DFT-PBEsol gives Mn3Pb [P63/mmc] a lattice constant a of 5.514 Å, a lattice constant c of 4.264 Å, a density of 11.00 g/cm³ and a mean distance to the nearest neighbour of 2.478 Å.
r²SCAN+D3(BJ) gives Hf2SnSSe5 [Cm] (+2% uniaxial strain along [010]) a lattice constant a of 6.505 Å, a lattice constant b of 11.48 Å, a lattice constant c of 6.205 Å, a density of 6.469 g/cm³, a mean distance to the nearest neighbour of 2.626 Å and a shortest distance from Hf to its first shell of neighbours of 2.531 Å.
DFT-r2SCAN gives Cu2HgGeTe2SSe [#8] (-1.2% uniaxial deformation along [001]) a lattice constant a of 8.387 Å, a lattice constant b of 8.466 Å, a lattice constant c of 6.947 Å, a density of 6.389 g/cm³, a mean distance to the nearest neighbour of 2.424 Å and a shortest distance from Ge to its first shell of neighbours of 2.285 Å.
DFT-r2SCAN predicts that Sc4Au3In [#166] (-2% (10-10) biaxial strain) has a lattice constant a of 4.897 Å, a lattice constant c of 23.28 Å, a density of 9.326 g/cm³, a mean distance to the nearest neighbour of 2.854 Å, a shortest distance from Sc to its first shell of neighbours of 2.776 Å and a longest distance from Sc to its first shell of neighbours of 3.673 Å.
DFT-r2SCAN gives W2IrPt [#25] a lattice constant a of 2.757 Å, a lattice constant b of 4.464 Å, a lattice constant c of 4.886 Å, a density of 20.85 g/cm³, a mean distance to the nearest neighbour of 2.739 Å and a shortest distance from W to another atom of 2.737 Å.
DFT-r2SCAN predicts that Ba2HfOS3 [#71] has a lattice constant a of 4.142 Å, a lattice constant b of 5.037 Å, a lattice constant c of 16.27 Å, a density of 5.530 g/cm³ and a mean distance to the nearest neighbour of 2.595 Å.
DFT-HSE06 gives SrS3 [#113] a lattice constant a of 6.737 Å, a lattice constant c of 3.967 Å, a density of 3.390 g/cm³ and a mean distance to the nearest neighbour of 2.320 Å.
DFT-PBEsol predicts that rock-salt VC has a lattice constant a of 4.116 Å, a density of 5.997 g/cm³, a mean distance to the nearest neighbour of 2.058 Å, a shortest distance from V to its first shell of neighbours of 2.058 Å and a longest distance from V to its first shell of neighbours of 2.058 Å. When VC (Fm-3m) is measured, a = 4.158 Å (cubic) and the density is 5.77 g/cm³ (face-centred cubic).
r²SCAN+rVV10 gives TaMn2S6 [#12] a lattice constant a of 13.03 Å, a lattice constant b of 3.351 Å, a lattice constant c of 8.072 Å, a density of 4.802 g/cm³, a mean distance to the nearest neighbour of 2.347 Å and a β of the conventional cell of 108.5 °.
DFT-PBEsol predicts that MnPdNi4 [F-43m] has a lattice constant a of 6.548 Å, a density of 9.370 g/cm³ and a mean distance to the nearest neighbour of 2.447 Å.
DFT-HSE06 predicts that RbVN2 [Fd-3m] has a lattice constant a of 8.204 Å, a density of 3.956 g/cm³, a mean distance to the nearest neighbour of 2.182 Å and a mean distance from Rb to its 20 nearest neighbours of 3.462 Å.
DFT-r2SCAN gives TaSnSe2 [#187] a lattice constant a of 3.437 Å, a lattice constant c of 9.251 Å, a density of 8.028 g/cm³, a mean distance to the nearest neighbour of 2.682 Å and a mean distance from Sn to its 2 nearest neighbours of 2.964 Å.
DFT-r2SCAN predicts that MgZn2S3 [#156] (-0.5% (0001) biaxial strain) has a lattice constant a of 3.848 Å, a lattice constant c of 9.536 Å, a density of 3.411 g/cm³, a mean distance to the nearest neighbour of 2.345 Å, a shortest distance from Mg to its first shell of neighbours of 2.394 Å and a longest distance from Mg to its first shell of neighbours of 2.448 Å.
DFT-r2SCAN predicts that zinc-blende BeS (+2% (111) biaxial strain) has a lattice constant a of 4.926 Å, a density of 2.283 g/cm³, a mean distance to the nearest neighbour of 2.108 Å, a shortest distance from Be to its first shell of neighbours of 2.108 Å, a longest distance from Be to its first shell of neighbours of 2.141 Å and a strain normal to the (111) plane of -0.732 %. In experiments on unstrained BeS (cubic, F-43m), the density is 2.36 g/cm³ (298 K). In experiments on unstrained BeS (sphalerite, F-43m), a = 4.86 Å (powder).
DFT-r2SCAN gives AuAgF6 [P312] a lattice constant a of 5.134 Å, a lattice constant c of 5.143 Å and a density of 5.924 g/cm³.
HSE06+D3 predicts that Pb2CdI6 [P-31m] (-1.5% biaxial strain in the (0001) plane) has a lattice constant a of 7.710 Å, a lattice constant c of 7.247 Å, a density of 5.733 g/cm³, a mean distance to the nearest neighbour of 3.064 Å, a shortest distance from Pb to its first shell of neighbours of 3.217 Å and a longest distance from Pb to its first shell of neighbours of 3.217 Å.
DFT-HSE06 predicts that SiO2 [R32] (at 20 GPa) has a lattice constant a of 6.834 Å, a lattice constant c of 8.007 Å, a density of 2.773 g/cm³, a mean distance to the nearest neighbour of 1.581 Å, a shortest distance from O to its first shell of neighbours of 1.576 Å and a longest distance from O to its first shell of neighbours of 1.589 Å. Measurements on SiO2 (hexagonal quartz-like) at ambient pressure find a density of 2.65 g/cm³.
DFT-r2SCAN gives Ga3AlN4 [#25] a lattice constant a of 3.158 Å, a lattice constant b of 6.317 Å, a lattice constant c of 4.463 Å, a density of 5.449 g/cm³, a mean distance to the nearest neighbour of 1.916 Å and a mean distance from N to its 4 nearest neighbours of 1.934 Å.
DFT-HSE06 gives Cd4SSe2Te [#115] a lattice constant a of 4.385 Å, a lattice constant c of 12.29 Å, a density of 5.392 g/cm³, a mean distance to the nearest neighbour of 2.652 Å, a shortest distance from Se to its first shell of neighbours of 2.664 Å and a longest distance from Se to its first shell of neighbours of 2.669 Å.
DFT-r2SCAN gives MgSnTe2 [#166] (under 0.5 GPa) a lattice constant a of 4.347 Å, a lattice constant c of 42.78 Å, a density of 5.666 g/cm³, a mean distance to the nearest neighbour of 3.051 Å, a shortest distance from Te to its first shell of neighbours of 2.992 Å and a longest distance from Te to its first shell of neighbours of 3.171 Å.
DFT-r2SCAN predicts that HfV2Ga4 [#139] has a lattice constant a of 6.405 Å, a lattice constant c of 5.148 Å, a density of 8.795 g/cm³ and a mean distance to the nearest neighbour of 2.569 Å. As measured, it has a = 6.45, c = 5.2 Å (experimental value quoted from Grin et al.).
DFT-r2SCAN gives CoAg3C6As6 [#162] (remark: doubtful: two programs disagree under PBEsol) a lattice constant a of 7.359 Å.
DFT-r2SCAN gives TiNiPtAl [#216] (under 8 GPa) a lattice constant a of 5.983 Å, a density of 10.19 g/cm³, a mean distance to the nearest neighbour of 2.591 Å and a mean distance from the Pt site to its 8 nearest neighbours of 2.591 Å.
DFT-HSE06 predicts that CuSn2GaO4 [#12] (+1% uniaxial deformation along [001]) has a lattice constant a of 11.88 Å, a lattice constant b of 3.234 Å, a lattice constant c of 6.206 Å, a density of 6.221 g/cm³, a mean distance to the nearest neighbour of 1.960 Å and a shortest distance from Ga to its first shell of neighbours of 1.916 Å.
DFT-r2SCAN gives WMo5Al2 [P-4m2] a lattice constant a of 4.939 Å, a lattice constant c of 4.974 Å, a density of 9.820 g/cm³ and a mean distance to the nearest neighbour of 2.545 Å.
DFT-r2SCAN gives CdSiN2 [#122] (under 15 GPa) a lattice constant a of 4.719 Å, a lattice constant c of 7.893 Å, a density of 6.367 g/cm³, a mean distance to the nearest neighbour of 1.841 Å, a shortest distance from N to its first shell of neighbours of 1.715 Å and a longest distance from N to its first shell of neighbours of 1.715 Å.
DFT-PBEsol predicts that tetragonal BaO2 has a lattice constant a of 3.773 Å, a lattice constant c of 6.752 Å, a density of 5.849 g/cm³, a mean distance to the nearest neighbour of 1.864 Å and a shortest distance from Ba to another atom of 2.637 Å. When it is measured, a = 3.802, c = 6.779 Å (diffraction) and the density is 5.43 g/cm³ (tetragonal).
DFT-r2SCAN gives AuSn2Sb [R-3m] a lattice constant a of 4.198 Å, a lattice constant c of 20.27 Å, a density of 8.953 g/cm³, a mean distance to the nearest neighbour of 2.909 Å, a shortest distance from Au to its first shell of neighbours of 2.861 Å and a longest distance from Au to its first shell of neighbours of 2.861 Å.
DFT-r2SCAN predicts that ZrVAg [P4/nmm] (at 7.5 GPa) has a lattice constant a of 3.034 Å, a lattice constant c of 10.98 Å, a density of 8.218 g/cm³, a mean distance to the nearest neighbour of 2.709 Å, a shortest distance from Zr to its first shell of neighbours of 2.827 Å and a longest distance from Zr to its first shell of neighbours of 3.104 Å.
DFT-r2SCAN gives Zr8LiPdAg2 [I4/mmm] a lattice constant a of 4.598 Å, a lattice constant c of 23.62 Å, a density of 7.044 g/cm³, a mean distance to the nearest neighbour of 2.982 Å, a shortest distance from Zr to its first shell of neighbours of 2.947 Å and a longest distance from Zr to its first shell of neighbours of 3.251 Å.
DFT-r2SCAN predicts that TlSe-type TlInTe2 (under 4.5 GPa) has a lattice constant a of 8.203 Å, a lattice constant c of 7.065 Å, a density of 8.025 g/cm³, a mean distance to the nearest neighbour of 2.967 Å, a shortest distance from In to its first shell of neighbours of 2.798 Å and a longest distance from In to its first shell of neighbours of 2.798 Å. As measured, TlInTe2 (I4/mcm) at ambient pressure has a = 8.494 Å.
DFT-r2SCAN predicts that orthorhombic LaScO3 [#62] (+2.4% uniaxial deformation along [010]) has a lattice constant a of 5.760 Å, a lattice constant b of 8.291 Å, a lattice constant c of 5.640 Å, a density of 5.718 g/cm³, a mean distance to the nearest neighbour of 2.161 Å and a shortest distance from Sc to its first shell of neighbours of 2.089 Å. Experiment gives LaScO3 (Pnma) a = 5.791, b = 8.095, c = 5.68 Å (diffraction, on the paper's own axes). Experiment gives unstrained LaScO3 (perovskite, Pnma) a density of 5.786 g/cm³ (from unit-cell volume).